Simulation summary

| formula | space group | system | measured | functional | remark | result |
|---|---|---|---|---|---|---|
| cubic strontium titanate | Pm3̄m | - | electron mass = 1.3 m_e (density-of-states, degenerate n-type, Schottky barrier tunnelling) | r2SCAN | - | conduction-band effective mass 0.59 m_0 |
| Zn₃Cr₂Li₃ | P4mm | +1.5% biaxial strain in the (001) plane | - | PBE | - | N(E) within ~0.2 eV of EF 0.501 states/eV per atom; degree of spin polarisation around EF -12.54 %; largest single-site spin moment (m_max) 3.675 μ_B; E_strained − E_unstrained 0.659 meV atom⁻¹; mean in-plane normal stress in the tension-positive convention 0.410 GPa |
| BaSrTi2O6 | Imm2 | - | - | PBEsol | - | unit cell dimension a 5.589 Å; unit cell dimension b 7.854 Å; unit-cell parameter c 5.603 Å; crystallographic density Dx 5.626 g/cc; average distance from each atom to its closest neighbor 2.063 Å; smallest first-neighbour distance of titanium 1.881 Å |
| Al₂CoPt | P4/mmm | - | - | PBEsol | - | E_form -0.77 eV per atom |
| ordered Sn₀.₅Si₀.₅O₂ | Pmn2₁ | Pm order with 33% unlike pairs | - | PBEsol | - | unit cell dimension a 2.961 Å; unit cell dimension b 9.099 Å; unit-cell parameter c 4.427 Å; crystallographic density Dx 5.868 g/cc; average distance from each atom to its closest neighbor 1.860 Å |
| ordered Hf₀.₅Ti₀.₅O₂ | P4̄m2 | - | - | r2SCAN | doubtful | conduction-band effective mass 1.19 m_0 |
| TlAlF4 | I4/mcm | -0.75% biaxial strain in the (110) plane | - | PBEsol | - | E_strained − E_unstrained 0.812 meV atom⁻¹; mean in-plane normal stress in the tension-positive convention -1.075 GPa |
| strontium pyroniobate (Sr₂Nb₂O₇) | Cmc2₁ | -1% biaxial strain in the (100) plane | unstrained Sr2Nb2O7 (Cmc21): volume = 13.58 Å³/atom (diffraction) | PBEsol | - | mean atomic volume 13.5 Å³/atom |
| cubic cesium tin bromide | Pm3̄m | +2% uniaxial strain along [110] | - | PBE+D3(BJ) | - | conduction-band effective mass 0.11 m_0 |
| AlTiBi₂O₆ | Fm3̄m | at 9 GPa | - | PBE | doubtful | N(E) within ~0.2 eV of EF 0.343 states/eV per atom |
| K2OsCl5Br | I4mm | +1.5% biaxial strain in the (001) plane | - | PBE | - | relative change in the (001) interplanar spacing -1.649 % |
| GaCu₂ScO₄ | P3̄m1 | at 3 GPa | - | r2SCAN0 | - | theoretical minimum direct band gap 4.900 eV |
| HfNiSi | F-43m | +0.75% uniaxial strain along [001] | - | GW (G₀W₀@PBEsol) | - | theoretical minimum direct band gap 1.790 eV |
| PdCoFe | P3m1 | - | - | WC | - | N(E) within ~0.2 eV of EF 1.184 states/eV per atom; average vF 2.464 10⁵ m/s; degree of spin polarisation around EF -72.43 %; largest single-site spin moment (m_max) 2.807 μ_B |
| GeSi₂N₄ | Cc | +2% biaxial strain in the (001) plane | - | PET-OMAD-S (machine-learned potential) | - | mean atomic volume 10.4 Å³/atom |
| ordered AlP₀.₅As₀.₅ | P3m1 | +0.75% biaxial strain in the (0001) plane | - | r2SCAN | - | unit cell dimension a 3.973 Å; unit-cell parameter c 19.25 Å; crystallographic density Dx 3.026 g/cc; average distance from each atom to its closest neighbor 2.404 Å; smallest first-neighbour distance of aluminum 2.374 Å; longest center-to-vertex distance in the Al coordination polyhedron 2.457 Å |
| WCu | Pm-3m | - | - | EAM (force field) | - | E − E(CuPt-type) -123.1 meV atom⁻¹ |
| CoAuSe4 | P21/c | +2% biaxial strain in the (001) plane | - | PBE | - | mean atomic volume 20.2 Å³/atom |
| TiWRe₂Te₈ | Pm | at 0.5 GPa | - | r2SCAN+rVV10 | - | N(E) within ~0.4 eV of EF 0.402 states/eV per atom |
| GeSiO4 | Cm | Cm order with 25% unlike pairs | - | PBE | - | energy relative to the Cm ordering with 75% unlike pairs -0.421 meV atom⁻¹ |
| NiPt₃Zr₄Ge₄ | R3m | - | - | r2SCAN | - | mean atomic volume 18.9 Å³/atom |
| In2GaN2As | Imm2 | - | - | PBEsol | - | arithmetic mean of the Voigt and Reuss shear moduli 46.62 GPa; aggregate Young's modulus Y (VRH) 122.2 GPa; Hill-averaged Poisson ratio 0.310; empirically predicted hardness HV 7.040 GPa; longitudinal sound speed in the polycrystalline material 5.149 km s⁻¹; isotropic aggregate VS 2.700 km s⁻¹ |
| Ag3Cu3Sn2 | Amm2 | +1% uniaxial strain along [010] | - | SevenNet-0 (machine-learned potential) | - | mean atomic volume 17.0 Å³/atom |
| YAl2 | Fd-3m | -0.5% biaxial strain in the (001) plane | - | PET-MAD-S 1.6 (machine-learned potential) | - | E_strained − E_unstrained 0.592 meV atom⁻¹; mean in-plane normal stress in the tension-positive convention -0.922 GPa |
| RbAgS | I4/mmm | - | - | SevenNet-0+D3(BJ) (machine-learned potential) | - | K0 11 GPa |
| Cd₂PbSe₃ | Imm2 | - | - | SevenNet-l3i5 (machine-learned potential) | - | lowest optical phonon frequency at Γ (imaginary shown as negative) 23.34 cm⁻¹ |
| cubic lanthanum dihydride | - | -0.75% uniaxial strain along [001] | - | PBE | - | N(E) within ~0.2 eV of EF 0.315 states/eV per atom; average vF 5.167 10⁵ m/s; E_strained − E_unstrained 0.133 meV atom⁻¹; σ (uniaxial, tension positive) -0.378 GPa |
| PtSeTe | P3m1 | -1% uniaxial strain along [1-100] | - | r2SCAN+D3(BJ) | - | mean lateral strain ε_lat 0.427 % |
| Mo4SeTe7 | Pm | - | - | LDA | doubtful | conduction-band effective mass 0.53 m_0 |
| ordered Mg₀.₅Zn₀.₅O | Pmc2₁ | +2% uniaxial strain along [100] | - | r2SCAN | without LO-TO splitting | highest phonon wavenumber at q = 0 (without LO–TO splitting) 554 cm⁻¹ |
| CoCsB₃F₁₂ | Cm | - | - | PBE+U | - | net magnetization 0.18 Bohr magnetons per atom |
| B3 aluminum phosphide | - | -0.8% biaxial strain in the (111) plane | - | PBE | - | hole effective mass mh* harmonically averaged over directions 0.352 m_0; E_strained − E_unstrained 1.608 meV atom⁻¹; mean in-plane normal stress in the tension-positive convention -1.510 GPa |